At the r²SCAN+rVV10 level, SrLaAgS2Te in Cmcm shows a theoretical widest gap near the Fermi level of 1.447 eV and a theoretical gap between filled and empty levels of 1.447 eV.

According to r2SCAN, a Cs₂MgCl₄(100) slab in I4/mmm, tetragonal (5.1 Å film) has a surface energy of 0.18 J/m².

At the BEEF-vdW level, Hf₂Ta₄C₅ in C2/m, monoclinic shows a density of states within about 0.4 eV of the Fermi level of 0.324 states/eV per atom.

According to r2SCAN, an AgCu₃Al₃(112̄0) slab in R3m, rhombohedral (6.9 Å film) has a work function of 4.21 eV.

At the r2SCAN level, Pt₄Al₃In₃ in Cm, monoclinic shows a formation energy of -0.80 eV per atom.

According to PET-OMat-S (machine-learned potential), Y₂NiF₈ in C2/m, monoclinic has a bulk modulus of 81 GPa.

According to HSE06, PdAu2Sn3 in R-3c has a formation energy of -0.31 eV per atom.

At the r²SCAN+rVV10 level, Cl_O (2-fold site) in KN₂O₂SF₅ in P2₁/m, monoclinic (1 in 8) shows a theoretical widest gap near the Fermi level of 1.442 eV and a theoretical gap between filled and empty levels of 1.228 eV.

At the r²SCAN+D3(BJ) level, AuAg3 in C2/m shows a theoretical band gap of 0.00 eV.

According to PBEsol, SrRuFeO6 in P312 (remark: doubtful) has an elastic constant C44 of 40.73 GPa, a largest spin moment on one atom of 1.723 μB, a Poisson's ratio (Hill average) of 0.317, a longitudinal speed of sound in a polycrystal of 5.820 km/s, a transverse speed of sound in a polycrystal of 3.012 km/s and an elastic Debye temperature of 429.3 K.

At the PBEsol level, F_S (next to 3 Cr) in SrCuCrS₃ in P2₁/m, monoclinic (16.7% F) shows a theoretical gap between filled and empty levels of 0.000 eV.

At the HSE06 level, the (11-20) surface of UBi2O6 in P-3m1 (7.8 Å film) shows a theoretical band gap of 2.84 eV.

According to mBEEF, neutral Oᵢ in Sr₂MoAlO₆ in Fm3̄m, cubic (40-atom cell) has a density of states within about 0.4 eV of the Fermi level of 0.175 states/eV per atom, a spin polarisation near the Fermi level of 77.65 %, a net spin moment of the cell of 2 μB and a largest spin moment on one atom of 0.755 μB.

According to r2SCAN, Pd₄AgO₈ in C2/m, monoclinic has a density of states within about 0.4 eV of the Fermi level of 0.529 states/eV per atom.

According to HSE06, Li₂RaSnSe₄ in I4̄2m, tetragonal has an electron effective mass of 0.45 electron masses.

At the r2SCAN level, Pb_Ge (site 1 of 3) in MgLa₂Ir₃Ge₄ in C222, orthorhombic (1 in 12) shows a lattice constant a of 6.167 Å, a lattice constant b of 6.164 Å, a lattice constant c of 10.43 Å, a mean distance from the doped site to its 4 nearest neighbours of 2.669 Å and a change in volume per atom of 1.899 %.

At the LDA level, VSnO₄ in I4₁md, tetragonal shows a density of states within about 0.4 eV of the Fermi level of 0.362 states/eV per atom, a spin polarisation near the Fermi level of 94.98 % and a largest spin moment on one atom of 0.968 μB.

According to TM, an Y₂Rh₂Au(100) slab in P4/mbm, tetragonal (10.7 Å film) has a density of states within about 0.2 eV of the Fermi level of 0.583 states/eV per atom.

Measurements on Cu3Nb2O8 (P-1) find an ordered moment of 0.89 μB (for Cu, the larger of two copper sites' moments, at 1.6 K, by neutron diffraction, on a powder). At the PBEsol level, Cu₃Nb₂O₈ in P1̄, triclinic (remark: not the ground state) shows a density of states within about 0.4 eV of the Fermi level of 0.295 states/eV per atom, a spin polarisation near the Fermi level of -8.60 % and a largest spin moment on one atom of 0.541 μB.

In experiments on CaBe2N2 (I4/mcm), the volume is 10.64 Å³/atom (diffraction). According to PET-OMat-S+D3(BJ) (machine-learned potential), CaBe2N2 in I4/mcm has a volume of 10.1 Å³ per atom.

At the HSE12s level, a Ru₂RhAl₃(101̄0) slab in P3̄m1, trigonal (14.6 Å film) shows a density of states within about 0.2 eV of the Fermi level of 0.312 states/eV per atom.

According to r2SCAN, neutral Ga_Fe (next to 6 Co and 2 Fe) in Fe₃Co₃Ga₂ in Pmmm, orthorhombic (32-atom cell, from the pure elements) has a formation energy of 0.22 eV.

According to HSE06, a LiTiSi₂O₆ clinopyroxene(001) slab in C2/c, monoclinic (5.0 Å film) has an ionization energy of 6.36 eV.

According to PBEsol, Y₆RuGa₂ in P31m, trigonal (remark: doubtful: the average over energy may be far from the value at the Fermi level itself, and can even change the other way) has a density of states within about 0.4 eV of the Fermi level of 1.026 states/eV per atom.